rhombohedral ordered Rb0.5K0.5AlBr4 (No. 148)
functional: r2SCAN+rVV10 shifted to the HSE06 gap
n_⊥c (λ = 589 nm): 1.74
refractive index along the c axis at 589 nm: 1.73

YbRh6As4 (P-6m2)
functional: r2SCAN
mean atomic volume: 15.5 Å^3/atom
experiment: volume = 15.35 Å³/atom (diffraction)